DFT results

We ran GGA-PBE on HfSnO$_{4}$ (P$\bar{4}$m2) and found that its atomic volume is 11.7 A^3/atom.
When Sn2S3Se (P3m1) (on the lattice of W2S3Se) is calculated with PBE+D3(BJ), the DOS within ~0.2 eV of E$_{F}$ is 0.468 states/eV per atom.
When monoclinic silver orthovanadate ((001) biaxial strain, ε = -2.25%) is calculated with GGA-PBEsol (remark: doubtful), the ⟨ε$_{∞}$⟩ is 7.273 and the directionally averaged long-wavelength refractive index is 2.697.
When ordered Sn$_{0.5}$Si$_{0.25}$Ge$_{0.25}$O$_{2}$ (Pmmm) is calculated with PBEsol+D3, the calculated energy gap is 1.54 eV.
When 4H-carborundum (3 GPa) is calculated with Tersoff (force field), the atomic volume is 10.2 A^3/atom. When SiC (R3m) at ambient pressure is measured, the volume is 10.34 Å³/atom (diffraction).
We ran GGA-PBE on rutile WO2 (P42/mnm) and found that its DOS within ~0.2 eV of E$_{F}$ is 0.309 states/eV per atom, its Voigt–Reuss–Hill shear modulus is 152.5 GPa, its aggregate Young's modulus Y (VRH) is 389.0 GPa, its single-crystal elastic constant C11 is 429.8 GPa, its single-crystal elastic constant C12 is 313.9 GPa and its single-crystal elastic constant C13 is 155.0 GPa.
When InAl$_{2}$As$_{2}$P (P3m1) is calculated with PET-OMAD-S (machine-learned potential), the bulk modulus K is 65 GPa.
We ran GGA-PBEsol on ordered Na$_{0.5}$Li$_{0.5}$TaO$_{3}$ (R3) and found that its atomic volume is 11.4 A^3/atom.